First-principles data

Task: estimate the PBE+D3(BJ) result for the point defect V_P^{0} in AlBNP (space group P-6m2, #187) (48-atom supercell).
Answer: net spin moment of the cell 0.924 μB and largest spin moment on one atom 0.066 μB

Q: What does PBEsol give for the NbMoCr2N2(110) surface (space group P4mm, #99) (film thickness 6.4 Å) (remark: doubtful)?
A: The density of states within about 0.2 eV of the Fermi level is 0.803 states/eV per atom.

Task: estimate the SevenNet-l3i5 (machine-learned potential) result for the point defect Sb_Ge (site 1 of 2) in SnZrGe2Si2N8 (space group Pm, #6) (1 of 6 replaced).
Answer: substitution energy 1.65 eV

Task: estimate the HSE06 result for HfTiNbVO8 (space group Cm, #8).
Answer: magnetic moment 0.17 μB per atom

Task: estimate the PBEsol result for the ordered Si0.5Ge0.5(001) surface (space group Pmma, #51) (H-capped slab of thickness 5.6 Å).
Answer: calculated band gap 1.82 eV
In the lab, Si0.5Ge0.5 (alloy, amorphous) shows an optical gap of 1.43 eV (film, hydrogenated a-Si,Ge:H, about 50 at.% Ge, magnetron sputtered, Tauc plot).

Task: estimate the PBEsol result for the (110) surface of MnFe (space group Pm-3m) (3.9 Å film) (remark: doubtful).
Answer: work function 4.68 eV

Q: What does PBEsol give for HfZrCO (space group R3m, #160)?
A: The volume is 12.2 Å³ per atom.

Q: What does LDA give for the point defect As_Se (site 3 of 4) in a sheet of Ta3CrSe8 (1 of 24 replaced) (remark: doubtful)?
A: The net spin moment of the cell is 4.121 μB.

Q: What does PBEsol give for LiAg3C2O6 (space group P1, #1)?
A: The density is 5.233 g/cm³, the mean distance to the nearest neighbour is 1.564 Å, the lattice constant a is 3.149 Å, the lattice constant b is 4.881 Å, the lattice constant c is 9.398 Å and the mean distance from Ag to its 3 nearest neighbours is 2.254 Å.

Task: estimate the PBE+D3 result for the point defect V_Si^{0} in CdSiAs2 (cadmium silicon diarsenide) (space group R3m, #160) (pure-element reservoirs, 28-atom supercell).
Answer: formation energy -0.34 eV

Task: estimate the PBE result for the (001) surface of S (space group Cmmm) (10.3 Å film).
Answer: work function 5.98 eV
In experiments on S (Fddd), the work function is 5.4 eV.

Q: What does rev-vdW-DF2 give for the point defect As_S (next to 3 Mo) in MoZrS4 (space group P-6m2, #187) (1 of 16 replaced) (remark: doubtful: it includes the strain energy of another functional's geometry)?
A: The substitution energy is 1.59 eV.

Task: estimate the PBE+D3(BJ) result for As4P3I3 (space group Cm).
Answer: volume 25.4 Å³ per atom

Q: What does PBEsol give for Sc2GeSiO7 (space group Cm, #8)?
A: The volume is 11.9 Å³ per atom.

Task: estimate the optB88-vdW result for the ordered Sn0.5Ge0.25Si0.25(11-20) surface (space group R3m, #160) (H-capped slab of thickness 8.6 Å).
Answer: ionization energy 4.75 eV

Q: What does r2SCAN give for Rb substituting for K (10-fold site) in K4HgP2 (space group R-3m) (1 in 16)?
A: The lattice constant a is 5.666 Å, the lattice constant c is 27.25 Å, the mean distance from the doped site to its 10 nearest neighbours is 3.696 Å and the change in volume per atom is 0.846 %.

Task: estimate the PBE result for a (010)-oriented surface of TiSi (titanium monosilicide) (space group Cmmm, #65) (film thickness 8.3 Å) (remark: doubtful: it includes the strain energy of another functional's geometry).
Answer: surface energy 1.15 J/m²

Task: estimate the PBEsol result for Al2O3 (aluminum(III) oxide) (space group R3m, #160).
Answer: calculated band gap 3.86 eV
In experiments on Al2O3 (phase not stated), the band gap is 9.0 eV (approximate).

Q: What does PBEsol give for the point defect W_Mo (site 2 of 2) in Hf2Nb2Mo2C5 (space group Cm, #8) (16.7% W substitution)?
A: The density of states within about 0.4 eV of the Fermi level is 0.346 states/eV per atom.

Q: What does PBEsol give for ordered Hf0.5Zr0.5 (space group P-6m2, #187)?
A: The density of states within about 0.2 eV of the Fermi level is 0.925 states/eV per atom and the mean Fermi velocity is 3.109 10⁵ m/s.

Q: What does PET-OMat-S (machine-learned potential) give for the point defect H_i^{0} in ordered InP0.2As0.8 (space group Cm, #8) (pure-element reservoirs, 30-atom supercell)?
A: The formation energy is 0.69 eV.

Task: estimate the PBE+D3(BJ) result for ordered In0.75Ga0.25Se (space group Pm, #6).
Answer: formation energy -0.48 eV per atom

Task: estimate the PBE+D3(BJ) result for a sheet of HfVS4 (space group P2/m) (2 layers).
Answer: mean distance to the nearest neighbour 2.414 Å, height between the outermost atoms 8.610 Å and mean spacing of the layers 5.619 Å

Q: What does PBE give for the point defect Al_W^{0} (next to 8 Al and 4 Ni) in W2NiAl5 (space group P4/mmm, #123) (32-atom supercell)?
A: The density of states within about 0.4 eV of the Fermi level is 0.391 states/eV per atom and the largest spin moment on one atom is 0.001 μB.

Q: What does LDA give for B2 RuAl (space group Pm-3m)?
A: The volume is 12.9 Å³ per atom.
In experiments on RuAl (Pm-3m), the volume is 13.39 Å³/atom (diffraction).

Task: estimate the PBEsol result for the L10 TiGa(110) surface (film thickness 15.7 Å).
Answer: mean distance to the nearest neighbour 2.765 Å, distance between the film's outermost nuclei 13.91 Å and shortest distance between two atoms 2.734 Å

Task: estimate the HSE06@PBE result for a slab cut parallel to the (110) plane of SnSeS (~8 Å thick ({100} of the parent cubic lattice), outermost S replaced by O).
Answer: electron affinity 5.01 eV

Task: estimate the GFN1-xTB (tight binding) result for In6SbAs4P (space group Cm, #8).
Answer: shear modulus (Hill average) 14.27 GPa, Young's modulus (Hill average) 39.06 GPa, Poisson's ratio (Hill average) 0.368, Vickers hardness (empirical estimate) 2.155 GPa, longitudinal speed of sound in a polycrystal 3.530 km/s and transverse speed of sound in a polycrystal 1.611 km/s

Q: What does PBE+D3 give for the point defect In_i^{0} in In3Ga2PAs4 (space group Cm, #8) (pure-element reservoirs, 30-atom supercell) (remark: doubtful: it includes the strain energy of another functional's geometry)?
A: The formation energy is 3.03 eV.

Q: What does PBEsol give for the ordered Ta0.5Nb0.5P(010) surface (space group Pc, #7) (film thickness 4.7 Å)?
A: The work function is 4.75 eV.

Task: estimate the r²SCAN+rVV10 result for the Heusler Ni2MnSn(110) surface (space group Fm-3m, #225) (film thickness 8.4 Å).
Answer: density of states within about 0.2 eV of the Fermi level 0.572 states/eV per atom, spin polarisation near the Fermi level -27.99 % and largest spin moment on one atom 4.060 μB

Task: estimate the HSE06 result for the ordered Si0.5Sn0.5(001) surface (space group Pmma, #51) (H-capped slab of thickness 6.1 Å).
Answer: calculated band gap 1.78 eV